Simulation summary

| compound | symmetry | measured | theory | enthalpy of formation [eV/atom] |
|---|---|---|---|---|
| NaPdAlF6 | P-31c | - | DFT (r2SCAN) | -2.85 |
| α-CdP2O6 | - | - | DFT (r2SCAN) | -2.18 |
| NbNiB3 | #63 | - | DFT (r2SCAN) | -0.54 |
| Li5Pd6Ge | #65 | - | DFT (r2SCAN) | -0.51 |
| Na3Sc3TiTe8 | #166 | - | r2SCAN+rVV10 | -1.26 |
| WPt2Au | P4/mmm | - | DFT (r2SCAN) | -0.21 |
| AgCuF6 | #148 | - | DFT (r2SCAN) | -1.41 |
| NiPd2 | #12 | - | DFT (r2SCAN) | 0.01 |
| Cs5H3I2 | #12 | - | r2SCAN+rVV10 | -0.87 |
| FeRhAs | #11 | - | DFT (r2SCAN) | -0.24 |
| SrLaIr4 | #216 | - | DFT (r2SCAN) | -0.56 |
| C28H32ClCuN8S4 | #82 | - | r2SCAN+rVV10 | -0.10 |
| Cu2Cr2O7 | #15 | - | r2SCAN+U | -1.41 |
| TiMnAs | Pnma | - | DFT (r2SCAN) | -0.76 |
| Au8Sn2Ge | #12 | - | DFT (r2SCAN) | 0.06 |
| Y7Al | #225 | - | DFT (r2SCAN) | 0.01 |
| PdSn4 | #125 | PdSn4 (Ccce): formation enthalpy -135 kJ/mol | DFT (r2SCAN) | -0.13 |
| Fr3FeF6 | #225 | - | r2SCAN+U | -2.86 |
| TlGeTaS5 | #2 | - | DFT (r2SCAN) | -0.76 |
| NiPt3 | Pmmm | - | DFT (r2SCAN) | -0.05 |
| Bi2CrO6 | #41 | - | DFT (r2SCAN) | -1.56 |
| Hf3Ta3N | Fd-3m | - | DFT (r2SCAN) | -0.50 |
| BaMg2Al | #63 | - | DFT (r2SCAN) | -0.12 |
| KAg2MnBr6 | #1 | - | r2SCAN+U+rVV10 | -0.92 |